Simulation summary

[DFT-LDA] hexagonal Tl2VCS [P-6m2], FM ordering (remark: doubtful): magnetic moment = 0.00 μB per atom
[LAK] Ni6MgAlC2 [P4/mmm], +3% biaxial strain in the (001) plane: computed electronic band gap = 0.00 eV
[PET-OMat-S+D3(BJ) (machine-learned potential)] orthorhombic ordered Cs0.75Li0.25Ge [Pnma] (remark: without LO-TO splitting): highest optical phonon frequency at Γ = 435 cm-1
[DFT (PBEsol)] cubic GdPt3 [Pm-3m]: cell volume per atom = 17.0 Å^3/atom [expt.: volume = 17.12 Å³/atom (diffraction)]
[HSE06 hybrid DFT] H2Sb2HfO6 [P-3m1]: computed electronic band gap = 4.68 eV
[BLYP] Hf3VSSe7, isolated sheet: magnetic moment = 0.10 μB per atom
[MACE-MPA-0 (machine-learned potential)] monoclinic CuSn5O6 [Cm] (remark: without LO-TO splitting): highest optical phonon frequency at Γ = 451 cm-1
[r2SCAN+D4] orthorhombic ordered Cd0.4Zn0.6Se0.8Te0.2 [Imm2]: computed electronic band gap = 1.06 eV
[DFT (PBE)] rutile TiO2, -3% equibiaxial strain in (001): cell volume per atom = 10.3 Å^3/atom [expt.: unstrained TiO2 (P42/mnm): volume = 10.41 Å³/atom (diffraction)]
[GFN1-xTB (tight binding)] orthorhombic NbW2MoSe8 [Pmm2]: cell volume per atom = 18.7 Å^3/atom
[PET-OMat-S+D3(BJ) (machine-learned potential)] CuAu-ordered Ga2AsP [P-4m2]: cell volume per atom = 21.5 Å^3/atom
[GFN1-xTB (tight binding)] cubic ordered Si0.5Sn0.5 [Pm-3m]: relative energy vs. the Amm2 polymorph = 223.1 meV/atom